Cu3ZnO4 in No. 44
functional: MACE-MPA-0 (machine-learned potential)
atomic volume: 11.2 Å^3/atom

rock-salt CsBr in Fm-3m
functional: DFT-PBEsol
remark: without LO-TO splitting
highest-frequency Γ mode without LO–TO splitting: 72 cm⁻¹
experiment: CsBr (Pm-3m): highest zone-centre phonon 76.39 cm⁻¹ (measured phonon dispersion)

Cu3Ti4O12 in Im-3
functional: WC
DOS within ~0.4 eV of EF: 0.306 states/eV per atom

TaSiC2 in No. 186, 5 GPa
functional: rev-vdW-DF2
theoretical band-gap energy: 0.00 eV